Calculated properties

Q: What does DFT (r2SCAN) give for ordered TiNI0.5Cl0.5 in Pmmn?
A: The formation energy from the elements is -1.57 eV atom⁻¹.

Task: estimate the r²SCAN+rVV10 result for PbFrI3 in Pnma.
Answer: calculated density 5.92 g/cm^3 and energy above the lowest-energy combination of other phases -24 meV/atom

Q: What does hybrid DFT (HSE06) give for Mg2BaSb2 in P-3m1?
A: The average volume per atom is 32.4 Å3/atom.
Measurements on it find a volume of 31.92 Å³/atom (diffraction).

Q: What does r²SCAN+rVV10 give for AgTlTe2 in P4/nmm?
A: The G is 11 GPa and the elastic modulus is 30 GPa.

Q: What does DFT (r2SCAN) give for CuCs2F4 in Cmce?
A: The calculated density is 4.93 g/cm^3, the energy above the lowest-energy combination of other phases is -39 meV/atom and the cohesion energy is 3.80 eV atom⁻¹.

Q: What does r²SCANh give for RhK3 in Fm-3m?
A: The computed smallest direct gap is 0.35 eV and the calculated density is 2.86 g/cm^3.

Task: estimate the DFT (r2SCAN) result for CoLa2GeO6 in P21/c.
Answer: formation energy from the elements -2.72 eV atom⁻¹

Task: estimate the DFT (PBE) result for Co5Sc3Sb3 in Imm2.
Answer: average volume per atom 15.9 Å3/atom

Task: estimate the r²SCAN+rVV10 result for PdTl2Br5Cl in Cm.
Answer: average volume per atom 28.5 Å3/atom

Q: What does hybrid DFT (HSE06) give for ordered Zr0.5Ti0.5O2 in P2/c?
A: The average volume per atom is 12.7 Å3/atom.

Q: What does DFT (r2SCAN) give for PdK2TeO5 in P21/m?
A: The bulk elastic modulus is 38 GPa.

Q: What does DFT (PBE) give for defect chalcopyrite Al2HgSe4 in I-4?
A: The calculated density is 5.04 g/cm^3, the energy above the lowest-energy combination of other phases is -19 meV/atom and the cohesion energy is 3.20 eV atom⁻¹.
As measured, Al2HgSe4 (spinel, Fd-3m) has a density of 6.06 g/cm³ (metastable high-pressure phase, X-ray density).

Q: What does r²SCAN+rVV10 give for molybdenum(IV) telluride in Pmn21?
A: The average volume per atom is 26.1 Å3/atom.
Experimentally, MoTe2 (P63/mmc) has a volume of 24.96 Å³/atom (diffraction).

Q: What does DFT (r2SCAN) give for BeLaSi in I41md?
A: The formation energy from the elements is -0.57 eV atom⁻¹.

Task: estimate the hybrid DFT (HSE06) result for zinc aluminum telluride in C2221.
Answer: computed band-gap energy 2.17 eV

Q: What does DFT (r2SCAN) give for AgNaC2 in P4/mmm?
A: The formation energy from the elements is 0.37 eV atom⁻¹.

Task: estimate the DFT (r2SCAN) result for U5Ni3C in Ama2.
Answer: average volume per atom 18.2 Å3/atom

Task: estimate the hybrid DFT (HSE06) result for BeBrCl in Ima2.
Answer: average volume per atom 31.8 Å3/atom

Task: estimate the r²SCAN+rVV10 result for YPbCl5 in P21/c.
Answer: formation energy from the elements -2.16 eV atom⁻¹

Q: What does DFT (r2SCAN) give for RbLi6Se3 in P-3m1?
A: The calculated density is 2.56 g/cm^3, the energy above the lowest-energy combination of other phases is 51 meV/atom, the cohesion energy is 3.01 eV atom⁻¹ and the total DOS at the Fermi energy is 0.08 per eV per atom.

Task: estimate the r²SCAN+U result for dwornikite (NiSO4·H2O).
Answer: maximum magnetic moment on an individual atom 1.73 μ_B, saturation magnetization 0.00 T and energy change from FM to the most stable non-FM ordering -3 meV per magnetic atom

Q: What does r²SCAN+rVV10 give for dithallium tritelluride in Immm?
A: The net magnetization is 0.00 Bohr magnetons per atom.

Q: What does DFT (r2SCAN) give for cerium orthophosphate in I41/a?
A: The formation energy from the elements is -3.19 eV atom⁻¹.
In the lab, CePO4 (monazite, P21/c) shows a formation enthalpy of -1942.6 kJ/mol (298 K).

Q: What does DFT (PBE) give for scheelite LuNbO4 in I41/a?
A: The formation energy from the elements is -3.11 eV atom⁻¹.

Q: What does DFT (r2SCAN) give for CuBa2O2Cl2 in I4/mmm?
A: The net magnetization is 0.00 Bohr magnetons per atom.

Task: estimate the DFT (r2SCAN) result for CrVTa in Imma.
Answer: average volume per atom 14.3 Å3/atom

Task: estimate the hybrid DFT (HSE06) result for Sc2(SeO3)3 in P63/m.
Answer: computed band-gap energy 5.78 eV

Task: estimate the DFT (r2SCAN) result for AgSe5 in C2.
Answer: calculated density 5.01 g/cm^3, energy above the lowest-energy combination of other phases 58 meV/atom and cohesion energy 2.57 eV atom⁻¹

Q: What does r²SCAN+rVV10 give for Li2NaAs in Pnma?
A: The formation energy from the elements is -0.71 eV atom⁻¹.

Task: estimate the DFT (PBE) result for Nb5C3Te4 in P-3m1.
Answer: net magnetization 0.00 Bohr magnetons per atom

Task: estimate the hybrid DFT (HSE06) result for KLaC2O6 in I-42d.
Answer: computed band-gap energy 6.58 eV

Task: estimate the r²SCAN+rVV10 result for Rb2HgO2 in I4/mmm.
Answer: calculated density 5.67 g/cm^3, energy above the lowest-energy combination of other phases -238 meV/atom and cohesion energy 2.81 eV atom⁻¹